Benchmark for (H3O)F (Pnma)

Volume: calculated: PBE+D3(BJ) 8.25 Å³/atom; SevenNet-0+D3(BJ) (machine-learned potential) 8.039 Å³/atom; r²SCAN+rVV10 7.25 Å³/atom | lab: 8.03 Å³/atom (diffraction)